First-principles data

Calculations on NaTl intermetallic in Fd-3m, No. 227 with DFT (PBE) yield a DOS near EF (about ±0.2 eV) of 0.411 states/eV per atom, a mean carrier speed at the Fermi energy of 6.686 10⁵ m/s, an orientationally averaged unscreened plasma frequency of 3.969 eV and a ρ0λ averaged over transport directions of 21.66 10⁻¹⁶ Ω m².
With DFT (PBE), we obtain for palladium nickel silicide (PdNi3Si4) in Pm, No. 6 (biaxially strained by +2% in the (100) plane) a longest Si bond length in the first coordination shell of 2.782 Å and a strain perpendicular to the (100) plane of -1.861 %.
Calculations on In2SbBi in P4mm, No. 99 (at a pressure of 6 GPa) with PBE+D3(BJ) yield a unit cell dimension a of 4.809 Å, a unit-cell edge length c of 4.404 Å, a density of 9.136 g cm⁻³, a nearest-neighbor distance averaged over all atoms of 3.028 Å, a shortest Bi–X distance (X in the first shell) of 3.062 Å and a longest Bi bond length in the first coordination shell of 3.062 Å.
Calculations on hafnium nickel phosphide (HfNiP) in Pnma, No. 62 with DFT (PBE) yield a unit cell dimension a of 6.298 Å, a lattice parameter b of 3.695 Å and a unit-cell edge length c of 7.147 Å. Experiment gives HfNiP (Pnma) a = 6.24, b = 3.716, c = 7.135 Å (on the paper's own axes).
With MACE-MPA-0+D3(BJ) (machine-learned potential), we obtain for TiMg4SiO8 in F-43m, No. 216 a modulus of rigidity (Hill average) of 94.44 GPa, a Young's modulus E in the Hill approximation of 238.7 GPa, an elastic tensor component C11 of 282.4 GPa, an elastic tensor component C12 of 111.3 GPa, an elastic tensor component C44 of 100.9 GPa and a ν_VRH of 0.264.
With DFT-LDA, we obtain for magnesium scandium sulfide (MgSc2S4) in Fd-3m, No. 227 (relaxed from Fd-3m) an E_form of -1.95 eV per atom.
With DFT (PBEsol), we obtain for TlCsP2S6 in Imm2, No. 44 (biaxially strained by -2.4% in the (100) plane) a unit cell dimension a of 7.136 Å, a lattice parameter b of 8.845 Å, a unit-cell edge length c of 8.160 Å, a density of 3.815 g cm⁻³, a nearest-neighbor distance averaged over all atoms of 2.286 Å and a shortest S–X distance (X in the first shell) of 1.981 Å.
With revPBE, we obtain for yttrium gallium aluminum nitride (YGaAlN3) in Cm, No. 8 (remark: doubtful: it includes the strain energy of another functional's geometry) an energy relative to the Cc ordering of 4.704 meV/atom.
Calculations on cadmium beryllium sulfide (CdBe4S5) in R3m, No. 160 with PET-OMAD-S (machine-learned potential) yield a frequency of the lowest Γ-point optical mode (negative values denote imaginary frequencies) of 51.16 cm-1.
With DFT-LDA, we obtain for calcium phosphide (Ca3P2) in P-3m1, No. 164 (-1% strain applied along the [11-20] axis) an electron band mass of 0.66 m_e.
With DFT (PBE), we obtain for Sr6SiGeO2 in Pmma (Pmma order with 67% unlike pairs) an E_form of -1.37 eV per atom.
Calculations on AlWMo2 intermetallic in P2/m, No. 10 (biaxially strained by -1.6% in the (100) plane) with DFT (r2SCAN) yield a longest W bond length in the first coordination shell of 2.740 Å and a strain perpendicular to the (100) plane of 1.285 %.
Calculations on tantalum molybdenum oxide (Ta3MoO6) in R3, No. 146 with DFT-LDA (remark: doubtful: it includes the strain energy of another functional's geometry) yield an E_form of -2.42 eV per atom.
Calculations on Ge2OF5 in C2/m with DFT (PBE) yield a calculated band gap Eg of 3.20 eV.
With MACE-MPA-0 (machine-learned potential), we obtain for Fe3Cu4In intermetallic in Pmmm, No. 47 a frequency of the lowest Γ-point optical mode (negative values denote imaginary frequencies) of 87.30 cm-1.
Calculations on Si2CO2 in I-4m2, No. 119 with MACE-MPA-0+D3(BJ) (machine-learned potential) (remark: doubtful: it relaxed to a cell whose proportions differ from the given one's by over 8%) yield a frequency of the lowest Γ-point optical mode (negative values denote imaginary frequencies) of 228.0 cm-1.